crystal & symmetry & case & functional & remark & result & experiment \\
\hline
Bi$_2$Ge$_2$S$_5$ & P2$_1$/m & - & r²SCAN+rVV10 & - & ρ$_{calc}$ 5.85 g/cm3; ΔE vs. competing phases 33 meV/atom; energy of cohesion 3.53 eV atom⁻¹ & - \\
Mo$_2$SnO$_6$ & Pmn2$_1$ & - & r²SCAN+U+rVV10 & - & ρ$_{calc}$ 6.44 g/cm3; ΔE vs. competing phases 3 meV/atom; density of states at the Fermi level 0.06 per eV per atom & - \\
(01$\bar{1}$8) Mn$_2$NbC$_2$ surface & R$\bar{3}$m & - & r2SCAN meta-GGA & - & γ$_{surf}$ 1.75 J/m2 & - \\
ScNb3Mn4Be4 & Pmm2 & double counting: fixed, bands: pbesol, kelvin: 600 & PBEsol+DMFT at 600 K with a fixed double counting, paramagnetic & - & DMFT gap in the paramagnetic phase 0.0 eV; DFT+DMFT mass enhancement factor 1.40; DMFT electronic specific heat coefficient per formula unit 40.2 mJ/(mol K²); maximum persistent local magnetic moment along one axis in the paramagnetic state (DMFT) 0.71 Bohr magnetons; maximum DMFT instantaneous local moment √⟨m_z²⟩ 2.18 Bohr magnetons & - \\
V$_2$MgSe$_4$ & C2/m & - & r²SCAN+rVV10 & - & site magnetic moment (max.) 1.86 Bohr magnetons; magnetic polarization J 0.33 T; energy change from FM to the most stable non-FM ordering 4 meV per magnetic atom & - \\
InCo$_3$ & P4/nmm & - & r2SCAN meta-GGA & - & E$_{form}$ 0.04 eV atom⁻¹ & - \\
Au$_2$Mn$_2$Te & P2$_1$/m & - & r²SCAN+rVV10 & the magnetic order is undecided & site magnetic moment (max.) 4.20 Bohr magnetons; magnetic polarization J 0.25 T; magnitude of the spin polarisation P at the Fermi energy 5 %; energy change from FM to the most stable non-FM ordering -63 meV per magnetic atom & - \\
MgSeO$_3$ & P2$_1$/m & - & r²SCAN+rVV10 & - & E$_{form}$ -1.78 eV atom⁻¹ & MgSeO3 (amorphous): formation enthalpy = -892.22 kJ/mol (298 K) \\
MnLa$_2$SrO$_6$ & Cc & - & r²SCAN+U & - & calculated band gap 2.68 eV & - \\
Fe3GaAs2 & R-3m & - & r2SCAN meta-GGA & - & spin-spiral energy gain over the lowest collinear state 0.0 meV per magnetic atom; spin rotation per unit length along the spiral propagation direction 0 ° per nm; deviation from collinearity of the nearest mutually rotated spins in the spin spiral 0.00 degrees; relative reduction in the energy cost of a spin twist due to competing magnetic couplings 30 % & - \\
Rh$_3$CoO$_6$ & R3 & - & r²SCAN+U & - & site magnetic moment (max.) 2.50 Bohr magnetons; magnetic polarization J 0.22 T; magnitude of the spin polarisation P at the Fermi energy 84 %; energy change from FM to the most stable non-FM ordering 18 meV per magnetic atom & - \\
rhombohedral Tl(NO$_3$)$_3$ & R$\bar{3}$c & start: r²SCAN & G0W0 from r²SCAN & - & minimum over k of E$_c$(k) − E$_v$(k) in r2SCAN-based G0W0 4.05 eV; r2SCAN-based G0W0 direct–fundamental gap difference 0.00 eV & - \\
(101) Tc$_3$Pb$_2$O$_8$ surface & P2/m & - & r2SCAN meta-GGA & may be polar & γ$_{surf}$ 1.22 J/m2 & - \\
GaNbO2F4 & Pc & no spin & r²SCAN+U+rVV10 & - & ρ$_{calc}$ 4.43 g/cm3 & - \\
Cs2SbBr6 & Fm-3m & - & HSEsol & - & magnetic moment per atom 0.00 μB/atom & - \\
PtNiCo$_2$ & Cmcm & - & r2SCAN meta-GGA & - & ρ$_{calc}$ 12.86 g/cm3; ΔE vs. competing phases -9 meV/atom; energy of cohesion 5.06 eV atom⁻¹; density of states at the Fermi level 0.61 per eV per atom & - \\
Y2TiAl & P3 & - & r2SCAN meta-GGA & the magnetic order is undecided & magnetic moment per atom 0.12 μB/atom & - \\
rock-salt CaTe & Fm-3m & - & HSE06 hybrid DFT & - & calculated min. direct gap 3.51 eV & - \\
CoFeTe2 & Pc & - & r2SCAN meta-GGA & - & magnetic moment per atom 0.00 μB/atom & - \\
CrSi$_2$N$_4$ & Fd$\bar{3}$m & - & r2SCAN meta-GGA & - & modulus of rigidity (G) 167.6 GPa; Young's modulus 421 GPa & - \\
zinc-blende AlP & F$\bar{4}$3m & - & r2SCAN meta-GGA & - & magnetic moment per atom 0.00 μB/atom & - \\
troilite (FeS) & P-62c & - & r²SCAN+rVV10 & - & mean atomic volume 14.8 Å³ per atom & volume = 15.08 Å³/atom (294 K, diffraction) \\
IrScS$_3$ & P$\bar{1}$ & - & r²SCAN+rVV10 & - & ρ$_{calc}$ 5.82 g/cm3; ΔE vs. competing phases 75 meV/atom; energy of cohesion 5.50 eV atom⁻¹ & - \\
MgGa6GeAs8 & F-43m & (311) surface & r2SCAN meta-GGA & - & γ$_{surf}$ 0.86 J/m2 & - \\